First-principles data

As measured, MgAl2O4 (Fd-3m) has a formation enthalpy of -2299.1 kJ/mol (spinel, 298.15 K, about 15% inversion). r2SCANh predicts that MgAl$_2$O$_4$ spinel has a ΔH$_f$ of -3.28 eV per atom. In experiments on CuAlTe2 (I-42d), the band gap is 2.06 eV (chalcopyrite, 300 K). GLLB-SC predicts that chalcopyrite CuAlTe$_2$ (lattice parameters and atomic positions from r2SCAN+rVV10) has a theoretical band-gap energy of 2.49 eV. In experiments on Pb7Bi4Se13 (C2/m), the volume is 28.43 Å³/atom (100 K, diffraction). DFT-PBE gives Pb7Bi4Se13 (space group C2/m) a V/N of 30.4 Å^3/atom. rev-vdW-DF2 gives Ti$_2$GaN (space group P6$_3$/mmc, no. 194) a shear modulus (isotropic average) of 112 GPa, an E$_{iso}$ of 274 GPa, a polycrystalline Poisson's ratio ν of 0.221, a C11 of 306 GPa, a C12 of 81.6 GPa and a C13 of 103 GPa. optB88-vdW gives Ba$_2$V$_4$Te$_3$O$_{18}$ (space group C2/c, no. 15) a ΔH$_f$ of -2.31 eV per atom. When KIn(TeO3)2 (Pnma) is measured, the volume is 16.01 Å³/atom (298 K, diffraction). vdW-DF3-opt2 predicts that KIn(TeO3)2 (space group Pnma) has a V/N of 15.8 Å^3/atom. When CoSi2 (Fm-3m) is measured, the volume is 12.87 Å³/atom (diffraction). rVV10 predicts that fluorite-type CoSi$_2$ (space group Fm$\bar{3}$m, no. 225) has a V/N of 13.1 Å^3/atom. Experimentally, PrAlO3 (R-3c) has a = 5.35, c = 13.047 Å (diffraction). B3LYP gives PrAlO$_3$ (space group R$\bar{3}$c, no. 167) a cell parameter a of 5.396 Å and a c-axis length of 13.082 Å. As measured, BaTiO3 (P4mm) has a volume of 12.86 Å³/atom (diffraction). PBE+D3 gives tetragonal perovskite BaTiO$_3$ a V/N of 12.9 Å^3/atom. When HfN (Fm-3m) is measured, the shear modulus is 202 GPa (cubic), the Young's modulus is 420 GPa (ceramic, 298 K, stoichiometric, porosity unknown), the Poisson's ratio is 0.28 (sound velocity), the C11 is 679 GPa (rock salt) and the C12 is 119 GPa (rock salt). r2SCAN+rVV10 predicts that rock-salt HfN (space group Fm$\bar{3}$m, no. 225) has a shear modulus (isotropic average) of 168 GPa, an E$_{iso}$ of 422 GPa, a polycrystalline Poisson's ratio ν of 0.257, a C11 of 630 GPa, a C12 of 119 GPa and a C13 of 119 GPa. rVV10 gives NaNO$_2$ (space group Imm2, no. 44) a shear modulus (isotropic average) of 12.2 GPa, an E$_{iso}$ of 32.5 GPa, a polycrystalline Poisson's ratio ν of 0.329, a C11 of 38.2 GPa, a C12 of 26.9 GPa and a C13 of 12.4 GPa. optB86b-vdW gives B2 YIr (space group Pm$\bar{3}$m, no. 221) a magnetic moment of 0.00 μB per atom. As measured, NaBiO3 (R-3) has a = 5.56, c = 16.02 Å (diffraction). rVV10 predicts that ilmenite NaBiO3 (space group R-3) has a cell parameter a of 5.699 Å and a c-axis length of 15.830 Å. MS2 gives MnNi (space group P4/mmm, no. 123) a ΔH$_f$ of -0.22 eV per atom. r2SCAN+rVV10 predicts that Cs2SO4 (space group Pnma) has a cohesive energy of 4.40 eV per atom. When Er (P63/mmc) is measured, the shear modulus is 29.62 GPa (A3 (hcp)), the Young's modulus is 74 GPa, the Poisson's ratio is 0.238 (hcp), the C11 is 83.67 GPa (hcp, 300 K), the C12 is 29.4 GPa (hexagonal, single crystal, 298 K) and the C13 is 22.6 GPa (295 K, measured values compiled by Hearmon). PBE+D3 predicts that Er (space group P63/mmc) has a shear modulus (isotropic average) of 31.3 GPa, an E$_{iso}$ of 76.5 GPa, a polycrystalline Poisson's ratio ν of 0.223, a C11 of 87.3 GPa, a C12 of 25.5 GPa and a C13 of 23.8 GPa. In experiments on HfPd3 (P63/mmc), a = 5.595, c = 9.192 Å (diffraction). revPBE predicts that D024 HfPd$_3$ (space group P6$_3$/mmc, no. 194) has a cell parameter a of 5.700 Å and a c-axis length of 9.356 Å. In the lab, Zr (P63/mmc) shows a bulk modulus of 94.9 GPa (hcp). r2SCAN+rVV10 gives alpha-Zr (space group P6$_3$/mmc, no. 194) a bulk modulus B of 97 GPa. Measurements on Cs2HfF6 (P-3m1) find a = 6.39, c = 5 Å (diffraction). DFT (r2SCAN) predicts that Cs$_2$HfF$_6$ (space group P$\bar{3}$m1, no. 164) has a cell parameter a of 6.382 Å and a c-axis length of 4.986 Å. B3LYP gives ZnWO$_4$ (space group P2/c, no. 13) (remark: the highest polar mode's) a frequency of the q = 0 transverse optical mode of 863 cm^-1. Experimentally, RbBH4 (Fm-3m) has a bulk modulus of 14.5 GPa. DFT (r2SCAN) predicts that cubic RbBH4 (space group F-43m) has a bulk modulus B of 14 GPa. AM05 gives GdCd$_4$O(BO$_3$)$_3$ (space group Cm, no. 8) a magnetic moment of 0.39 μB per atom. In the lab, Cs2HgSe2 (Pbam) shows an optical gap of 3.0 eV (at an unstated temperature, by diffuse reflectance, on a powder). DFT (r2SCAN) gives Cs$_2$HgSe$_2$ (space group Pbam, no. 55) a theoretical direct gap E$_g$^dir of 2.30 eV. When Na2ZnSn2S6 (Fdd2) is measured, the volume is 25.28 Å³/atom (293 K, diffraction). r2SCAN+rVV10 gives Na$_2$ZnSn$_2$S$_6$ (space group Fdd2, no. 43) a V/N of 25.1 Å^3/atom.